First-principles data

1. C2H8FN4O4P (Cc): SevenNet-0+D3(BJ) (machine-learned potential) average volume per atom 9 Å3/atom [observed: volume = 9.40 Å³/atom (120 K, diffraction)]
2. Cr3Si-type Ti3Pt, +1.5% shear strain between [110] and [001]: PET-OMAD-S (machine-learned potential) E_strain 0.844 meV per atom, shear stress 1.155 GPa
3. CoFe (R-3m): MEAM (force field) average volume per atom 12 Å3/atom [observed: CoFe (Pm-3m): volume = 11.66 Å³/atom (diffraction)]
4. CdMg2ZnS4 (cadmium magnesium zinc sulfide) (P3m1): r2SCAN lowest zone-center optical phonon frequency (negative if imaginary) 40.33 cm^-1
5. Rb2KCu3As2 (R-3m): PBEsol ΔH_f -0.2 eV/atom
6. InAl5B2N8 (P3m1): r2SCAN m_h* (harmonic average over directions) 0.899 m₀
7. Cd2SeTe (Amm2): r2SCAN+rVV10 density of states N(E) averaged over approximately E_F ± 0.2 eV 0.174 states/eV per atom, mean carrier speed at the Fermi energy 4.352 10⁵ m/s
8. cesium tetrabromomanganate(II) (I4/mmm): r2SCAN (remark: not the ground state; doubtful) electron band mass 1.25 m₀
9. niobium carbide (P-6m2): PBEsol+SOC density of states N(E) averaged over approximately E_F ± 0.2 eV 0.843 states/eV per atom, mean carrier speed at the Fermi energy 3.549 10⁵ m/s
10. Ni-In-Bi compound Ni2In3Bi (Fmm2): PBEsol ρ 9.855 g/cm3, average nearest-neighbor distance ⟨d_NN⟩ 2.731 Å, unit cell dimension a 5.421 Å, length of lattice vector b 9.050 Å, unit-cell parameter c 9.215 Å, mean Ni-site bond distance (CN = 10) 2.751 Å
11. Pt3MoSe6Te2 (Pmm2): rev-vdW-DF2 density of states N(E) averaged over approximately E_F ± 0.4 eV 0.618 states/eV per atom
12. Ta3Si5C8 (P3m1): PBEsol density of states N(E) averaged over approximately E_F ± 0.4 eV 0.307 states/eV per atom